According to DFT-r2SCAN, intermetallic Ca₂MgIn₈ (space group P4/mmm) has a theoretical band gap of 0.0 eV.
According to DFT-HSE06, Cs₃Sb₂Br₃Cl₆ (space group P-3m1) has a theoretical band gap of 2.7 eV.
According to DFT-HSE06, K2Cr3Cl2F6 (space group P21/c) has a theoretical band gap of 4.0 eV.
At the DFT-HSE06 level, BiCdBr (bismuth cadmium bromide) (space group Cm) shows a theoretical band gap of 0.9 eV.
At the DFT-r2SCAN level, intermetallic Ti₃TaMn (space group C2/m) shows a theoretical band gap of 0.0 eV.
At the DFT-r2SCAN level, intermetallic CaRh₃Sn₆ (space group Cmcm) shows a theoretical band gap of 0.0 eV.
According to DFT-r2SCAN, Na₂Cu(CO₃)(SO₄) (space group P2₁/m) has a theoretical band gap of 1.5 eV.
According to DFT-HSE06, SrCa2SnO (space group P4/mmm) has a theoretical band gap of 0.0 eV.
At the DFT-HSE06 level, Fe₂CoAlC (iron cobalt aluminum carbide) (space group P4/mmm) shows a theoretical band gap of 0.0 eV.
According to DFT-HSE06, La3BiMn8O20 (space group Pm) has a theoretical band gap of 2.9 eV.
According to r2SCAN+U, Mn2O(PO4) (space group Pnma) has a theoretical band gap of 1.3 eV.
According to DFT-HSE06, TaSeBr (space group C2/m) has a theoretical band gap of 0.0 eV.
At the DFT-r2SCAN level, intermetallic Sc₂TaFe (space group P4mm) shows a theoretical band gap of 0.0 eV.
According to GW (G₀W₀@r2SCAN), BaZr(PO₄)₂ (space group P-3m1) has a theoretical band gap of 7.1 eV.
According to r2SCAN+rVV10, K₂TmSbTe₄ (space group P2/m) (remark: 4f levels left out) has a theoretical band gap of 1.5 eV.
At the DFT-HSE06 level, NbAsO₄ (space group P-1) shows a theoretical band gap of 3.8 eV.
At the DFT-HSE06 level, LiTlZrSe₃ (lithium thallium zirconium selenide) (space group P2₁/m) shows a theoretical band gap of 1.4 eV.
In experiments on Ba2YInTe5 (Cmc21), the band gap is 1.36 eV (powder, diffuse reflectance). At the DFT-HSE06 level, Ba₂YInTe₅ (barium yttrium indium telluride) (space group Cmc2₁) shows a theoretical band gap of 1.4 eV.
According to DFT-HSE06, Rb3CePu2Te6 (space group C2/m) has a theoretical band gap of 2.2 eV.
At the DFT-HSE06 level, CsRbFeF6 (space group I-4m2) shows a theoretical band gap of 2.1 eV.
According to DFT-HSE06, C₁₈H₁₈ClN₃O₄ (space group P1) has a theoretical band gap of 4.0 eV.
According to DFT-HSE06, IrPt2Au (space group R-3m) has a theoretical band gap of 0.0 eV.
According to DFT-HSE06, cubic potassium metaantimonate has a theoretical band gap of 3.9 eV.
According to DFT-HSE06, Fe2Sc2O7 (space group Fd-3m) has a theoretical band gap of 0.0 eV.